| Compound | Space group | Case | experiment | Functional | Remark | Calculated VBM–CBM gap [eV] |
|---|---|---|---|---|---|---|
| Si4C3Ge | Pm | +1% biaxial strain in the (001) plane | - | DFT (LDA) | - | 0.00 |
| ZrBr$_{3}$ | P6$_{3}$/mcm | under biaxial strain of +2.4% in the (11-20) plane, other dimensions fixed | - | optB88-vdW | - | 0.00 |
| Cs2HgInBr6 | P4/mmm | - | - | optB88-vdW | - | 0.00 |
| 8H-SiC | - | +3% isotropic strain within the (0001) plane | unstrained SiC (8H, P63mc): band gap 2.86 eV (indirect, exciton gap) | HSE06@PBE | - | 2.53 |
| AgCuAl3 | P2/m | +1% uniaxial strain along [100] | - | DFT-PBE | - | 0.00 |
| ordered GaP$_{0.5}$As$_{0.5}$ | P3m1 | +3% isotropic strain within the (0001) plane | unstrained GaP0.5As0.5 (alloy, F-43m): band gap 2.0 eV (300 K) | GLLB-SC | - | 1.01 |
| ordered InP$_{0.6}$As$_{0.4}$ | R3m | at 3 GPa | InP0.6As0.4 (alloy, F-43m): band gap 0.93 eV (film, 4 K, photoluminescence) | r2SCAN+rVV10 | - | 0.83 |
| WIr$_{3}$O$_{8}$ | P2/m | - | - | DFT-PBEsol | - | 0.00 |
| In$_{5}$GaP$_{6}$ | P-4m2 | uniaxial strain ∥ [001]: -1% | - | DFT-PBEsol | - | 0.68 |
| TaNbV4 | F-43m | on the lattice of TaNbCr4 | - | LDA (VWN) | - | 0.00 |
| TiGe | P4/nmm | in the TiCu lattice | - | DFT-PBE | - | 0.00 |
| Rb$_{4}$CrPtF$_{12}$ | R-3m | in the K$_{4}$CrPtF$_{12}$ lattice | - | DFT-PBE | - | 0.00 |
| ordered Ge$_{0.375}$Si$_{0.625}$ | Pmm2 | +2% isotropic strain within the (001) plane | - | PBE0 | doubtful: the step to a band edge, which was taken from another method's bands, may not hold here | 1.32 |
| BaAl$_{2}$ZrO$_{6}$ | R32 | - | - | DFT-PBEsol | - | 3.08 |
| TaW$_{3}$S$_{8}$ | Pmm2 | at 8 GPa | - | rSCAN | - | 0.00 |
| SrCaSn2O6 | P4/mmm | - | - | SCAN | - | 1.80 |
| ordered Ga$_{1.5}$Al$_{0.5}$O$_{3}$ | R3 | - | Ga1.5Al0.5O3 (alloy, monoclinic beta, C2/m): band gap 5.15 eV (film, XPS energy loss onset) | HSE06@PBE | - | 5.19 |
| CaAgAs | P6$_{3}$/mmc | uniaxial strain ∥ [11-20]: +3% | - | DFT-PBEsol | - | 0.00 |
| NiAgSnSb | Pmn2$_{1}$ | - | - | DFT-PBE | - | 0.00 |
| cubic perovskite BaRuO3 | Pm-3m | - | - | RPBE | - | 0.00 |
| Na$_{2}$CoGeO$_{4}$ | Pmn2$_{1}$ | -2% isotropic strain within the (100) plane | - | DFT-PBEsol | - | 0.28 |
| SnO | Pmn2$_{1}$ | at 3 GPa | SnO (P4/nmm) at ambient pressure: band gap 0.7 eV | hybrid DFT (HSE06) | - | 1.90 |
| Al$_{2}$GeO$_{5}$ | Pnma | - | - | hybrid DFT (HSE06) | - | 5.75 |
| Nb$_{2}$Ta$_{2}$CN$_{3}$ | Cmmm | - | - | DFT-PBEsol | - | 0.00 |